tetragonal KNb2Ni8Bi2 (space group I4/mmm) was studied in r2SCAN meta-GGA, where its volume equals 16.6 Å3/atom.
Within r2SCAN+U+rVV10, tetragonal WSiO5 (space group P4/n) is found to have a shear modulus G of 64 GPa and a modulus of elasticity in tension of 143 GPa.
hexagonal K2TaSe2 (space group P63/mmc) was studied in r2SCAN+rVV10, where its theoretical density equals 5.02 g/cm3, its formation energy ΔEcp relative to the most competing phases equals 362 meV atom⁻¹, its atomization energy per atom equals 3.90 eV per atom and its electronic density of states at the Fermi level N(EF) equals 0.12 per eV per atom.
Ti2OTe2 (space group I4/mmm) was studied in r2SCAN meta-GGA, where its E_f equals -1.67 eV per atom.
Ba23Pb(BO3)8P8 (space group P3m1) was studied in r2SCAN meta-GGA, where its theoretical density equals 4.74 g/cm3, its formation energy ΔEcp relative to the most competing phases equals 28 meV atom⁻¹ and its atomization energy per atom equals 5.49 eV per atom.
rhombohedral HfTi2C2Bi2 (space group R-3m) was studied in r2SCAN meta-GGA, where its shear modulus G equals 28 GPa and its modulus of elasticity in tension equals 74 GPa.
Within r2SCAN+rVV10, orthorhombic RbLiBa2Th4CO3F12 (space group Cmmm) is found to have a theoretical density of 7.21 g/cm3, a formation energy ΔEcp relative to the most competing phases of -10 meV atom⁻¹ and an atomization energy per atom of 6.33 eV per atom.
trigonal CuReO4 (space group P3121) was studied in HSE06 hybrid DFT, where its calculated band-gap energy equals 2.66 eV.
Within r2SCAN+rVV10, monoclinic Ag(BF4)F2 (space group C2/m) is found to have a volume of 12.7 Å3/atom.
Within r2SCAN meta-GGA, ScAg3Hg2 (space group P21/m) is found to have an E_f of -0.17 eV per atom.
Within r2SCAN meta-GGA, monoclinic MnCo2Ir7 (space group Pm) is found to have a shear modulus G of 175 GPa and a modulus of elasticity in tension of 439 GPa.
tetragonal ordered Hg0.25Cd0.75O (space group I-42m) was studied in r2SCAN meta-GGA, where its bulk modulus equals 104 GPa.
monoclinic WRu (space group C2/m) was studied in r2SCAN meta-GGA, where its theoretical density equals 15.97 g/cm3, its atomization energy per atom equals 6.98 eV per atom and its electronic density of states at the Fermi level N(EF) equals 0.732 per eV per atom.
Within r2SCAN meta-GGA, HfPd5Sb2 (space group I4/mmm) is found to have a net magnetic moment μ of 0.00 Bohr magnetons per atom.
Within HSE06 hybrid DFT, tetragonal NaLaTiO4 (space group P4/nmm) is found to have a calculated band-gap energy of 4.25 eV.
Within r2SCAN+rVV10, the (301) facet of orthorhombic Bi2Se2S (space group Pnma) is found to have a specific surface energy of 0.33 J/m2.
Within r2SCAN+rVV10, hexagonal RaPt2 (space group P6/mmm) is found to have an E_f of -0.70 eV per atom.
A neutral missing nitrogen atom in tetragonal CaBe5N4 (space group I-4) was studied in r2SCAN meta-GGA, where its vacancy-induced change in total magnetic moment equals 0.00 μB.
Within HSE06 hybrid DFT, hexagonal WMoSe2S2 (space group P-6m2) is found to have a calculated band-gap energy of 1.22 eV. In the lab, WMoSe2S2 (alloy, P63/mmc) shows an optical gap of 1.74 eV (nanostructure, UV-Vis absorbance).
tetragonal CaZr2ON2 (space group I4/mmm) was studied in r2SCAN meta-GGA, where its shear modulus G equals 137 GPa and its modulus of elasticity in tension equals 333 GPa.
monoclinic BaSb2P (space group C2/m) was studied in HSE06 hybrid DFT, where its calculated band-gap energy equals 0.00 eV.
Within the study of adsorption in HSE06+D4 (starting from r2SCAN's structures), the (102) facet of orthorhombic Zr2AlSi3 (space group Amm2) is found to have an adsorption energy ΔE_H calculated with HSE06+D4 of -1.13 eV.
SrAgAsO4 (space group Cmcm) was studied in HSE06 hybrid DFT, where its volume equals 15.3 Å3/atom.
Within r2SCAN meta-GGA, trigonal Na2Mg2Zr8Cd3N4 (space group P3m1) is found to have an average surface energy of the equilibrium crystal shape of 0.70 J/m2, a proportion of the equilibrium particle surface occupied by the dominant facet type of 64 %, an equilibrium crystal shape (ECS) flatness of 3.36, an elongation of the equilibrium morphology of 1, a Wulff shape sphericity Ψ of 0.70 and an energy of formation of a 5 nm nanocrystal of -0.726 eV per atom.
monoclinic Ta4Nb3Te14 (space group C2/m) was studied in r2SCAN+rVV10, where its theoretical density equals 8.25 g/cm3, its formation energy ΔEcp relative to the most competing phases equals -3 meV atom⁻¹, its atomization energy per atom equals 4.71 eV per atom and its electronic density of states at the Fermi level N(EF) equals 0.37 per eV per atom.
Within r2SCAN+rVV10, monoclinic ScVO4 (space group C2/m) is found to have an E_f of -3.16 eV per atom.
Within r2SCAN+rVV10, NaBiS2 (space group Fd-3m) is found to have an effective static dielectric constant seen by a point charge of 49.0.
Within r2SCAN meta-GGA, rhombohedral SmUN2 (space group R-3m) is found to have a theoretical density of 11.23 g/cm3, a formation energy ΔEcp relative to the most competing phases of 25 meV atom⁻¹ and an electronic density of states at the Fermi level N(EF) of 0.41 per eV per atom.
orthorhombic Li17Zn15N16 (space group Cmm2) (species: N2, start: crystal) was studied in r2SCAN meta-GGA, where its mass of N2 liberated in step 1 per unit mass of starting material equals 0.40 %.
Within r2SCAN meta-GGA, orthorhombic Lu2OF4 (space group Pmc21) is found to have a shear modulus G of 53 GPa and a modulus of elasticity in tension of 138 GPa.
Within r2SCAN+rVV10, tetragonal Cs2Zn5Te6 (space group P-4m2) is found to have a volume of 31.4 Å3/atom.
Within r2SCAN meta-GGA, Ba6Cu4Sc3InO10Se4 (space group Amm2) is found to have a net magnetic moment μ of 0.00 Bohr magnetons per atom.